First-principles data

| Formula | Symmetry | System | Method | Volume [Å³ per atom] | lab value |
|---|---|---|---|---|---|
| B3Ru7 | P6_3mc, #186 | -1% (10-10) biaxial strain | PET-MAD-S 1.6 (machine-learned potential) | 11.2 | unstrained B3Ru7 (P63mc): volume = 11.37 Å³/atom (diffraction) |
| InGaN2 | P3m1 | -1.2% biaxial strain in the (0001) plane | MACE-MPA-0 (machine-learned potential) | 13.6 | - |
| Ge4SeSnTe4 | Cm, #8 | -2% (100) biaxial strain | rVV10 | 28.8 | - |
| HfNbO6Sr2 | P4/mmm, #123 | - | MACE-MPA-0 (machine-learned potential) | 13.9 | - |